First-principles data

We ran GGA-PBEsol on hexagonal tungstia (P6/mmm) (at 20 gigapascals) and found that its a is 7.127 Å, its cell parameter along the c axis is 3.703 Å, its theoretical density is 7.090 g/cm³, its nearest-neighbor distance averaged over all atoms is 1.853 Å, its minimum distance from O to its nearest neighbors is 1.852 Å and its distance from oxygen to the furthest atom in its first coordination sphere is 1.855 Å. As measured, WO3 (P6/mmm) at ambient pressure has a = 7.298, c = 3.899 Å (diffraction). As measured, WO3 (monoclinic, P21/c) at ambient pressure has a density of 7.2 g/cm³. We ran GGA-PBE on BaPd₂PAs (P4/mmm) (+1% equibiaxial strain in (001)) (remark: doubtful) and found that its D(E) averaged from about 0.2 eV below to about 0.2 eV above EF is 0.370 states/eV per atom.